- AgCdTeI in P3m1: r2SCAN+rVV10 average volume per atom 35 Å3/atom
- Tl2Sn2TaO5 in P21/c: r2SCAN meta-GGA average volume per atom 19 Å3/atom
- RbBa2BiTe in Pnma: r2SCAN+rVV10 average volume per atom 45 Å3/atom
- CoBe4Al in F-43m: r2SCAN meta-GGA average volume per atom 9 Å3/atom
- Ni3Ga2Ge in Pmma: r2SCAN meta-GGA average volume per atom 14 Å3/atom
- NiIn2Sb3 in P3: r2SCAN+rVV10 average volume per atom 28 Å3/atom
- V16Fe32Al15Si in Im-3m: r2SCAN meta-GGA average volume per atom 11 Å3/atom
- Ba3RuO5 in C2/m: r2SCAN meta-GGA average volume per atom 17 Å3/atom
- LiBe4N3 in R-3m: r2SCAN meta-GGA average volume per atom 7 Å3/atom
- DyFe2Co3 in P63mc: r2SCAN meta-GGA average volume per atom 14 Å3/atom
- Rh5(BF4)F14 in P-1: r2SCAN meta-GGA average volume per atom 12 Å3/atom
- CuSc3O5 in P21/m: r2SCAN meta-GGA average volume per atom 12 Å3/atom
- La2SnO4 in I4/mmm: r2SCAN+rVV10 average volume per atom 16 Å3/atom
- ScSn2SbS6 in P21: HSE06+D3 average volume per atom 22 Å3/atom
- Zr2P3NO13 in Cc: r2SCAN meta-GGA average volume per atom 14 Å3/atom
- PdGaAlO5 in Pnnm: r2SCAN meta-GGA average volume per atom 12 Å3/atom
- MgFeCo2 in R-3m: r2SCAN meta-GGA average volume per atom 13 Å3/atom
- Ag2Cu2O2(SeO3) in P-1: r2SCAN+rVV10 average volume per atom 13 Å3/atom
- Ta2ReMn in Fm-3m: r2SCAN meta-GGA average volume per atom 15 Å3/atom
- RbTiCdAs2 in Imma: r2SCAN meta-GGA average volume per atom 27 Å3/atom
- Be3In2O4 in I-42m: r2SCAN meta-GGA average volume per atom 13 Å3/atom
- ZnSnWSe5 in P3: r2SCAN+rVV10 average volume per atom 24 Å3/atom
- In3SbS4 in I-42d: r2SCAN+rVV10 average volume per atom 25 Å3/atom
- Ca2RhO4 in I4/mmm: r2SCAN meta-GGA average volume per atom 12 Å3/atom
- ZnNi2ZrO5 in P3: r2SCAN+U average volume per atom 11 Å3/atom
- SiAs2S5 in P21/c: r2SCAN meta-GGA average volume per atom 26 Å3/atom
- Ni2Pd7Sb in P4/nmm: r2SCAN meta-GGA average volume per atom 15 Å3/atom
- VPd5 in P4/mmm: r2SCAN meta-GGA average volume per atom 15 Å3/atom
- PtAgC in P3: r2SCAN meta-GGA average volume per atom 14 Å3/atom
- CoTa2O7 in P1: r2SCAN+U+rVV10 average volume per atom 13 Å3/atom
- HgNiSe2 in P-3m1: r2SCAN+rVV10 average volume per atom 20 Å3/atom
- α-sodium vanadium trioxide: r2SCAN meta-GGA average volume per atom 14 Å3/atom; vs observed: NaVO3 (Cc): volume 13.74 Å³/atom (diffraction)